intermetallic CaHfNbIr2 in I-4m2 was studied in PBEsol+DMFT, where its maximum long-time d-shell magnetic moment in the paramagnetic phase equals 0.122 Bohr magnetons, its largest unscreened (instantaneous) d-shell local moment equals 1.746 Bohr magnetons and its m*/m_band equals 1.051.
Within HSE06, Pb5Se4Te in R-3m (+2% biaxial strain in the (0001) plane, other dimensions held) is found to have a mean nearest-neighbour distance of 3.147 Å, a smallest first-neighbour distance of lead of 3.130 Å and a maximum first-shell Pb–neighbour separation r_max of 3.266 Å.
AlB3N4 in P-4m2 (+2.4% biaxial strain in the (001) plane) was studied in CHGNet 0.3.0 (machine-learned potential), where its ΔE vs. the undeformed cell equals 10.19 meV per atom and its avg. in-plane stress (+ = tension) equals 9.747 GPa.
potassium barium tantalum oxide (K2BaTa2O7) in I4/mmm (at 4 GPa) was studied in HSE06, where its atomic volume equals 14.2 Å^3/atom.
Within r2SCAN, ullmannite-type BiIrSe is found to have a lowest zone-centre optic mode frequency (negative when imaginary) of 82.43 1/cm, a direction-averaged lattice contribution to the thermal conductivity at 300 K of 11.67 W/m·K and an average κL at 300 K (isotopically pure) of 11.74 W/m·K.
CdMg4SSe4 in Imm2 was studied in r2SCAN (remark: without LO-TO splitting), where its highest Γ-point phonon frequency equals 354 1/cm.
intermetallic RuRh in Pmma was studied in r2SCAN, where its atomic volume equals 13.6 Å^3/atom.
Within DD-r2SCANH, cesium rubidium silver telluride (CsRbAg2Te2) in P-3m1 is found to have a calculated E_gap of 1.33 eV.
lithium silver gold sulfide (Li4AgAu3S4) in C2/m was studied in PBEsol, where its formation energy equals -0.71 eV atom⁻¹.
Within rev-vdW-DF2, Mg2ZnP2 in P3m1 (on the lattice of Mg2ZnAs2) is found to have a calculated E_gap of 0.75 eV.
Within MACE-MPA-0 (machine-learned potential), Nb6Cr in C2/m is found to have a lowest zone-centre optic mode frequency (negative when imaginary) of 98.57 1/cm.
KYS2 in P-3m1 was studied in PBEsol, where its atomic volume equals 25.4 Å^3/atom. As measured, KYS2 (R-3m) has a volume of 25.54 Å³/atom (293 K, diffraction).
Within PBEsol, yttrium molybdenum carbide (YMoC2) in P6_3/mmc (on the lattice of ScMoC2) is found to have a calculated E_gap of 0.00 eV.
CaGeTe2 in R-3m was studied in PBEsol, where its static dielectric constant ε0 equals 40.3.
Within PET-MAD-S 1.6 (machine-learned potential), Mg3PdAl3Ge2 in P-62m (remark: without LO-TO splitting) is found to have a highest Γ-point phonon frequency of 331 1/cm.
Within PBEsol, Al3GaTe6 in P1 is found to have an average distance from Ga to its 4 nearest neighbors of 2.642 Å.
intermetallic ZrNbMoIr in F-43m was studied in PBEsol, where its formation energy equals -0.44 eV atom⁻¹.
Within r2SCAN+SOC, intermetallic CuAl5 in I4/mcm is found to have a calculated E_gap of 0.00 eV.
Within PBEsol, Heusler AlCo2Nb in Fm-3m (+1.6% biaxial strain in the (001) plane) is found to have an atomic volume of 13.0 Å^3/atom.
Within r2SCAN+D3(BJ), tin zirconium sulfide (SnZr3S8) in C2/m is found to have a calculated minimum direct band gap of 0.983 eV.
intermetallic LiCu3 in Pmm2 (on the lattice of PdCu3) was studied in r2SCAN, where its density of electronic states g(E) within roughly 0.2 eV on either side of the Fermi level equals 0.299 states/eV per atom, its polarization-averaged intraband plasma energy equals 7.314 eV and its orientationally averaged ρλ figure of merit equals 8.807 10⁻¹⁶ Ω m².
Within PET-OMat-S (machine-learned potential), AsBr6KLi2 in R-3 is found to have an elastic stiffness constant C44 of 3.88 GPa, a ν_VRH of 0.275, a speed of sound (longitudinal, polycrystalline) of 2.561 km/s, a vt (polycrystal) of 1.428 km/s and a Debye temperature derived from elastic moduli of 149.0 K.
Within HISS, HgZn2SeTe2 in Imm2 (-0.5% uniaxial strain along [010]) is found to have a calculated E_gap of 1.46 eV.
Within r2SCAN+D4, CuIO6Sr in P312 (+1.5% uniaxial strain along [1-100]) is found to have an atomic volume of 13.6 Å^3/atom.